Mg2Sn3PbAs4 in No. 6 by HSE => E_form -0.24 eV per atom
BeAg2GeTe4 in No. 121, with the lattice vectors of BeAg2SnTe4 by r²SCAN (remark: without LO-TO splitting) => highest phonon wavenumber at q = 0 (without LO–TO splitting) 396 cm^-1
PdPtBr6 in No. 148 by rev-vdW-DF2 => average DOS within approximately ±0.2 eV of the Fermi level 0.766 states/eV per atom
KCO3 in No. 167 by HISS => single-crystal elastic constant C44 7.86 GPa, Poisson's ratio from the Hill-averaged bulk and shear moduli 0.351, v_L (polycrystal) 3.656 km s⁻¹, v_t (polycrystal) 1.750 km s⁻¹, Debye characteristic temperature from elastic data 224.1 K
Pt3Rh in Pm-3m, at 4 GPa by GGA-PBEsol => minimum optical phonon frequency ω_min at the Γ point (imaginary modes negative) 136.5 cm^-1
SrCa3Te2S2 in No. 65 by AK13 => one-third of the trace of the high-frequency dielectric tensor 4.619, mean long-wavelength refractive index 2.149
AlCu in No. 191, uniaxial strain ε = +2.4% along [1-100] by HSEsol => cell volume per atom 14.9 Å^3/atom; vs expt.: unstrained AlCu (C2/m): volume 14.03 Å³/atom (diffraction)
ScGeSe3 in No. 36, -0.5% equibiaxial strain in (010) by rVV10 (remark: without LO-TO splitting) => highest phonon wavenumber at q = 0 (without LO–TO splitting) 259 cm^-1
Li4Sr3Sn2N6 in No. 12 by HSE => maximum zone-centre vibrational frequency of the computational cell 720.2 cm^-1
Cs2HgTe2 in No. 139 by GGA-PBEsol => cell volume per atom 54.8 Å^3/atom
RbNa2SbO4 in No. 121, +1% equibiaxial strain in (001) by r²SCAN+D3(BJ) (remark: without LO-TO splitting) => highest phonon wavenumber at q = 0 (without LO–TO splitting) 718 cm^-1
Ti3RhAl3Sn2 in No. 189 by LDA => average DOS within approximately ±0.2 eV of the Fermi level 1.097 states/eV per atom